First-principles data

Formula; Space group; System; Functional; Remark; Calculated band gap [eV]; lab value
AsAu₃Ba₆Sb₂; Immm; -; r²SCAN; -; 0.87; -
(110)-oriented pyrite-type palladium dinitride surface; -; 3.4 Å slab; HSE03; doubtful: the gap is so narrow that the bands may be crossed or inverted; 0.14; -
Sr3LaRuZnO8; Amm2; -; HSE06; -; 2.50; -
CdInSSb; R3m; -; PBEsol; -; 0.00; -
(100)-oriented Cs₂F₄V surface; I4/mmm; 6.3 Å slab; HSE03; not the ground state; 1.35; -
Nb4AgSnC2; P-6m2; (11-20) surface, 6.3 Å film; PBEsol; -; 0.00; -
lead hafnium oxide; Ima2; -; SCAN; -; 2.17; PbHfO3 (perovskite, Pbam): band gap 3.4 eV (optical measurement)
Sc2STe2; Cm; -; r²SCAN+rVV10; -; 0.26; -